Computed values

MgAl2 (space group I41/amd)
functional: DFT-r2SCAN
formation enthalpy: 0.02 eV atom⁻¹

Ba$_2$O$_6$SbTa (space group #146)
functional: DFT-r2SCAN
atomic volume: 16.2 Å3/atom

Th3P4-type La$_3$Se$_4$
functional: DFT-r2SCAN
D$_{calc}$: 6.45 g cm⁻³
signed distance to the hull of all other phases (positive above): 18 meV/atom
cohesive energy E$_c$: 5.43 eV atom⁻¹
total DOS at the Fermi energy: 0.97 per eV per atom

C$_6$N$_6$Pb$_2$Ru (space group #147)
functional: r2SCAN+rVV10
D$_{calc}$: 4.51 g cm⁻³
signed distance to the hull of all other phases (positive above): 162 meV/atom
cohesive energy E$_c$: 5.72 eV atom⁻¹

rock-salt MgO
functional: DFT-HSE06
theoretical direct band gap: 6.54 eV
expt.: band gap 7.8 eV

B1 ClNa
functional: r2SCAN+rVV10
atomic volume: 21.6 Å3/atom
expt.: volume 22.43 Å³/atom (diffraction)

BaNaP (space group #189)
functional: r2SCAN, of the electrons alone, at long wavelengths
refractive index n: 2.700
birefringence: 0.017

Cs2Na2BeP2 (space group R-3m)
functional: DFT-r2SCAN
atomic volume: 32.8 Å3/atom